Simulation summary

SCAN0 gives monoclinic CuAgAl$_2$S$_3$Te (Cm) a calculated bandgap of 3.0 eV.
GW (G0W0@HSE06) predicts that In2TeSe (Fmmm) has a calculated min. direct gap of 0.614 eV.
Experimentally, Sr3SiO (Pnma) has an optical gap of 0.84 eV (from a Tauc plot for a direct gap, at room temperature, by diffuse reflectance, on a pressed powder). r2SCAN gives orthorhombic inverse perovskite Sr$_3$SiO (biaxial ε$_∥$ = -2.4%, (001) plane) a calculated bandgap of 0.5 eV.
r2SCAN predicts that tetragonal Al$_7$AsSb$_6$ (I$\bar{4}$m2) has an average volume per atom of 28 Å3/atom.
PET-OMat-S (machine-learned potential) gives orthorhombic CePtGa$_2$ (Cmcm) a G$_{VRH}$ of 49.86 GPa, an E$_{Hill}$ of 127.4 GPa, a Hill-averaged Poisson ratio of 0.277, a speed of sound (longitudinal, polycrystalline) of 3.984 km s⁻¹, a v$_t$ (polycrystal) of 2.212 km s⁻¹ and a Debye temperature from elastic wave velocities of 273.3 K.
PBEsol gives Hf4MnRu (Pmmn) a formation energy of -0.3 eV per atom.
PBEsol predicts that TiCoPtAl (Pmma) has a formation energy of -0.7 eV per atom.
PBEsol predicts that trigonal PdNi$_6$Au$_3$Sn$_2$ (P$\bar{3}$m1) has a lattice constant a of 4.269 Å, a c of 10.50 Å, a ρ$_{calc}$ of 12.89 g/cm^3 and an average distance from each atom to its closest neighbor of 2.582 Å.
PBEsol predicts that CrAu3 (Pm-3m) (-1% biaxial strain in the (001) plane) has a DOS near E$_F$ (about ±0.2 eV) of 0.471 states/eV per atom, an avg. Fermi velocity v$_F$ of 4.915 10⁵ m/s, a spin polarisation near the Fermi level of 3.64 %, a maximum site-projected spin moment of 3.680 Bohr magnetons, a magnetocrystalline anisotropy energy density (positive for an easy axis) of 0.561 MJ/m³ and a local orbital moment on the most magnetic species of -0.029 Bohr magnetons.
r2SCAN predicts that tetragonal Ba$_2$NiPtRu$_2$Ge$_4$ (P$\bar{4}$m2) (biaxial ε$_∥$ = +2.25%, (001) plane) (remark: doubtful) has a strain energy per atom of 8.545 meV/atom.
LDA gives monoclinic Pb$_2$MgZnSe$_4$ (Pm) a direction-averaged hole mass m$_h$ (harmonic mean) of 0.638 m_e.
HSE06 gives cubic LiLuNiSn (F$\bar{4}$3m) (remark: doubtful) a conduction-band effective mass of 0.48 m_e.